Computed values

| Formula | Symmetry | measured | Functional | Remark | Bulk modulus [GPa] |
|---|---|---|---|---|---|
| Al4Te2SeS | P3m1 | - | SevenNet-l3i5+D3(BJ) (machine-learned potential) | - | 26 |
| Al4As3P | P-43m | - | MACE-MPA-0 (machine-learned potential) | - | 89 |
| AgCu2Cl3 | I-4m2 | - | GFN1-xTB (tight binding) | - | 54 |
| ordered Hg3P0.5As1.5 | R-3m | - | SevenNet-0 (machine-learned potential) | doubtful: it relaxed to a cell whose proportions differ from the given one's by over 8% | 45 |
| SrMg2P2 | P-3m1 | - | PBE | - | 54 |
| W2ReO9 | Cmmm | - | PET-OMat-S (machine-learned potential) | - | 172 |
| CdZnGa4O8 | C2/m | - | SevenNet-0 (machine-learned potential) | - | 174 |
| Hg4CdSeTe4 | R3m | - | PET-OMAD-S (machine-learned potential) | - | 42 |
| ordered AlP0.5As0.5 | R3m | - | revPBE+D3(BJ) | - | 84 |
| boron phosphide | P-6m2 | BP (zinc blende, F-43m): bulk modulus 174 GPa (powder, 300 K, XRD in diamond anvil cell) | LDA | - | 73 |
| Mn3Ru3In2C2 | Pmmm | - | MACE-MPA-0 (machine-learned potential) | not the ground state | 185 |
| fcc silver | - | bulk modulus 101 GPa | GFN1-xTB (tight binding) | - | 113 |
| Hg3SSeTe | P3m1 | - | PBE+D3 | - | 46 |
| CaCuO2 | P4/mmm | bulk modulus 96 GPa | SevenNet-0 (machine-learned potential) | - | 114 |
| TaVCN | P3m1 | - | PBEsol | - | 322 |
| Ni2ZnGe | Fm-3m | - | LDA | - | 194 |
| HS | P41212 | - | rev-vdW-DF2 | - | 11 |
| TaNb2C3 | P-6m2 | - | PBE | - | 277 |
| Ga2AlP3 | Imm2 | - | PBE | - | 79 |
| Mg2HfSiO6 | Cc | - | MACE-MPA-0 (machine-learned potential) | - | 100 |
| PtSe | Fm-3m | - | WC | - | 150 |
| ordered Hf0.75Ti0.25O2 | P-43m | - | MACE-MPA-0+D3(BJ) (machine-learned potential) | - | 231 |
| ordered HgS0.5Se0.5 | P-4m2 | - | r²SCAN+D3(BJ) | - | 57 |
| Hf3MoNb2N6 | P-3m1 | - | MACE-MPA-0 (machine-learned potential) | - | 263 |